## LiLaGeS4 [P21/m]
r2SCAN results
volume: 24 Å³ per atom

## RbCuTe [Pnma]
r2SCAN+rVV10 results
volume: 34 Å³ per atom

## NaTl2GaF6 [Fm-3m]
r2SCAN results
volume: 15 Å³ per atom

## BaCu2Se2 [Pnma]
HSE06 results
volume: 22 Å³ per atom
observed: volume = 21.78 Å³/atom (diffraction)

## La3Sb [Cmcm]
r2SCAN results
volume: 35 Å³ per atom

## AgSbP2S6 [P21]
r2SCAN+rVV10 results
volume: 22 Å³ per atom

## hexagonal Laves phase YRu2
PBE results
volume: 18 Å³ per atom

## LuPdPb [P-62m]
r2SCAN results
volume: 22 Å³ per atom